Crystal & Symmetry & System & Functional & Remark & Result & measured \\
\hline
Zr$_{2}$In & Cmcm & same cell size and shape as Ti$_{2}$In & PBEsol & - & near-Fermi-level density of states (DOS, window half-width ≈ 0.2 eV) 0.775 states/eV per atom & - \\
ordered In$_{0.25}$Ga$_{0.75}$N & Pmm2 & - & PBEsol & - & computed smallest direct gap 0.868 eV & In0.25Ga0.75N (alloy, P63mc): band gap = 2.55 eV (film, 105 nm, 295 K, optical transmission) \\
Mn4Pd8MgZnBi2 & C2/m & - & PBEsol & - & mean distance d$_{avg}$ of the 8 nearest atoms from the Zn site 2.635 Å & - \\
Ti$_{3}$FeAl$_{4}$ & P4/mmm & - & MACE-MPA-0 (machine-learned potential) & without LO-TO splitting & highest optical phonon frequency at Γ 321 cm^-1 & - \\
UAsTe & P4/nmm & biaxially strained by +4.5% in the (001) plane & AM05+SOC & - & near-Fermi-level density of states (DOS, window half-width ≈ 0.2 eV) 1.900 states/eV per atom; largest atomic spin magnetic moment 1.623 Bohr magnetons; max. abs. orbital moment on a single atom 2.819 Bohr magnetons & unstrained UAsTe (I4/mmm): ordered moment = 1.29 μB (for U, neutron diffraction) \\
C$_{6}$H$_{4}$ClP$_{3}$ & P$\bar{1}$ & - & HSE06+D3(BJ) & - & computed smallest direct gap 1.299 eV & - \\
Mn$_{2}$O$_{3}$ & Ia$\bar{3}$ & - & LAK & - & largest atomic spin magnetic moment 3.871 Bohr magnetons & Mn2O3 (Pbca): ordered moment = 3.1 μB (for Mn, 2 K, neutron powder diffraction) \\
Nb$_{6}$ZnBi$_{2}$ & P$\bar{6}$2m & - & PET-MAD-S 1.6 (machine-learned potential) & - & Voigt–Reuss–Hill shear modulus 49.49 GPa; Young's modulus E in the Hill approximation 131.7 GPa; C$_{11}$ 191.2 GPa; C$_{12}$ 108.5 GPa; C$_{13}$ 95.46 GPa; C$_{33}$ 185.6 GPa & - \\
CuInSn & P4mm & at 4 GPa & PBEsol & - & length of lattice vector a 3.126 Å; cell length c 11.79 Å; calculated density 8.563 g/cm^3; mean nearest-neighbor separation 2.842 Å; d$_{min}$(Cu–first shell) 2.762 Å; d$_{max}$ from Cu to its first coordination shell 3.564 Å & - \\
Hf$_{8}$V & I4/mmm & - & PET-OMat-S (machine-learned potential) & - & volume per atom 21.4 Å3/atom & - \\
Ta$_{2}$WMo$_{6}$ & C2/m & - & EAM (force field) & - & K$_{0}$ 259 GPa & - \\
ordered Ba$_{0.5}$Sr$_{0.5}$Pb$_{2}$O$_{3}$ & Amm2 & same cell size and shape as BaSrSn$_{4}$O$_{6}$ & HSE06 & - & computed smallest direct gap 2.019 eV; hole effective mass (harmonic mean over directions) 0.460 m_e & - \\
NiAu$_{2}$ & I4/mmm & - & r2SCAN & doubtful: two programs disagree under PBEsol & length of lattice vector a 2.901 Å; cell length c 10.82 Å & - \\
Ag$_{2}$GeS$_{2}$Te & Cmc2$_{1}$ & - & MS0 & - & electron band mass 0.12 m_e & - \\
BaSrHgPb & F-43m & - & PET-OMAD-S (machine-learned potential) & - & volume per atom 34.1 Å3/atom & - \\
Zn$_{2}$GaMg & Pmma & +1% uniaxial deformation along [001] & HSE06 & - & computed energy band gap 0.00 eV & - \\
C$_{12}$H$_{14}$MnN$_{4}$O$_{14}$ & P$\bar{1}$ & under 0.5 GPa & r²SCAN+rVV10 & without LO-TO splitting & highest optical phonon frequency at Γ 3694 cm^-1 & - \\
Ba$_{3}$Zr$_{2}$O$_{7}$ & I4/mmm & - & HSE06 & - & computed smallest direct gap 4.865 eV & - \\
InMnVF$_{6}$ & P312 & -3.6% uniaxial deformation along [11$\bar{2}$0] & r2SCAN & - & mean transverse strain ε$_{trans}$ 2.203 % & - \\
CaCdNb$_{4}$O$_{12}$ & C2/m & -1% uniaxial deformation along [010] & r2SCAN & - & electron band mass 1.54 m_e & - \\
ordered AlP$_{0.5}$Sb$_{0.5}$ & I$\bar{4}$2d & -0.8% uniaxial deformation along [100] & HSE06 & - & computed smallest direct gap 1.835 eV; hole effective mass (harmonic mean over directions) 0.353 m_e; elastic strain energy 0.374 meV atom⁻¹; uniaxial stress (tension positive) -0.598 GPa & - \\
C$_{12}$H$_{10}$Cl$_{2}$HgN$_{2}$O$_{4}$ & P$\bar{1}$ & biaxially strained by -4.5% in the (001) plane & rVV10 & doubtful & hole effective mass (harmonic mean over directions) 1.860 m_e & - \\
Cd3ZnS4 & R-3m & - & r2SCAN & - & formation energy -0.72 eV per atom & - \\
V$_{2}$MoS$_{8}$ & Cmm2 & under 0.5 GPa & rev-vdW-DF2 & - & volume per atom 25.1 Å3/atom & - \\
RuAg2Cu3 & P3m1 & +1.2% biaxial strain in the (0001) plane & MACE-MPA-0 (machine-learned potential) & - & volume per atom 14.7 Å3/atom & - \\
ReMoP2 & P63/mmc & - & PET-OMat-S (machine-learned potential) & - & C$_{44}$ 192.9 GPa; isotropic Poisson ratio (VRH) 0.283; isotropic aggregate V$_{P}$ 6.230 km s⁻¹; transverse wave speed c$_{T}$ in a polycrystalline solid 3.429 km s⁻¹; Debye temperature derived from elastic moduli 467.7 K & - \\
orthorhombic InS & Pnnm & - & PBEsol & - & transverse wave speed c$_{T}$ in a polycrystalline solid 1.940 km s⁻¹; Debye temperature derived from elastic moduli 225.0 K & - \\
SmCuO$_{3}$ & Pm$\bar{3}$m & - & PBEsol+DMFT & - & maximum dynamically screened moment of a d shell in the paramagnetic state 0.095 Bohr magnetons; max. d-shell μ$_{inst}$ 0.947 Bohr magnetons; quasiparticle mass renormalisation 1.295 & - \\
La$_{3}$CuHfSe$_{7}$ & P6$_{3}$ & - & r²SCANh & - & computed smallest direct gap 2.804 eV & - \\
CaRuO$_{4}$ & I4$_{1}$/amd & - & HSE06 & - & volume per atom 14.9 Å3/atom & - \\
half-Heusler TiPdGe & - & - & PBEsol & - & K$_{0}$ 150 GPa & - \\
C$_{22}$H$_{15}$Br$_{2}$O$_{6}$P & P1 & - & rVV10 & doubtful & hole effective mass (harmonic mean over directions) 3.526 m_e & - \\